Calculated properties

Crystal  Symmetry  measured  Method  Heat of formation [eV per atom]
L12 ScAl3  Pm-3m  formation enthalpy -174 kJ/mol (L12 ordered cubic, 300 K)  MS2  -0.5
CsPbI2Br  Pnma  -  DFT (LDA)  -1.1
KSi2P3  C2/c  -  HSE06+D3  -0.4
CsLaP4O12  P21  -  vdW-DF3-opt2  -2.6